Simulation summary

[PW91] zinc-blende ZnSe (F-43m): calculated band gap = 1.16 eV; vs lab value: band gap 2.6 eV (0 K)
[PBEsol] Al₃NAs₂ (I4̄m2): modulus of rigidity (Hill average) = 46.53 GPa, isotropic Young's modulus in the Voigt–Reuss–Hill (VRH) scheme = 120.0 GPa, C11 = 179.3 GPa, C12 = 56.29 GPa, C13 = 72.81 GPa
[r²SCAN] bcc gold: density of states within about 0.4 eV of the Fermi energy = 0.273 states/eV per atom
[PBEsol] zinc-blende cadmium(II) sulfide (F4̄3m), (001)-plane biaxial strain: +1.5%: density ρ = 4.803 g/cm3, mean nearest-neighbour (NN) spacing = 2.532 Å, d_min(Cd–first shell) = 2.532 Å, distance from cadmium to the furthest atom in its first coordination sphere = 2.532 Å, perpendicular strain ε⊥ along the (001) normal = -2.275 %; vs lab value: unstrained CdS (cubic, F-43m): density 4.82 g/cm³
[PET-OMAD-S (machine-learned potential)] Ta3Sb (Pm-3n): E_f = -0.15 eV per atom
[GW (G0W0 from PBEsol)] OsAl2 (I4/mmm), +0.5% biaxial strain in the (110) plane: calculated band gap = 0.89 eV
[HSE06@PBE] InAl₂P₂As (I4̄m2), (001)-plane biaxial strain: -3%: calculated band gap = 1.91 eV
[PBEsol] Sn₂GeSi (P4̄m2), uniaxial strain ∥ [001]: +2%: mean atomic volume = 27.9 Å³/atom
[PBEsol] ScInN₂ (P4̄m2), (001)-plane biaxial strain: +1%: mean atomic volume = 14.8 Å³/atom
[PBE] rock-salt niobium(IV) carbide: density of states within about 0.2 eV of the Fermi energy = 0.372 states/eV per atom, mean carrier speed at the Fermi energy = 8.022 10⁵ m/s, modulus of rigidity (Hill average) = 203.8 GPa, isotropic Young's modulus in the Voigt–Reuss–Hill (VRH) scheme = 499.0 GPa, C11 = 663.4 GPa, C12 = 121.2 GPa; vs lab value: shear modulus 198 GPa (room-temperature experiment of Brown et al. 1966), Young's modulus 580 GPa, C11 620 GPa (rock salt, single crystal), C12 200 GPa (rock salt, single crystal)
[PBEsol] fluorite-type AuGa₂, uniaxial strain ∥ [001]: +1.5%: calculated band gap = 0.00 eV; vs lab value: unstrained AuGa2 (CaF2 type, Fm-3m): band gap 0 eV (a metal, no gap)
[WC] LiGaGe (P63mc) (remark: doubtful): density of states within about 0.2 eV of the Fermi energy = 0.076 states/eV per atom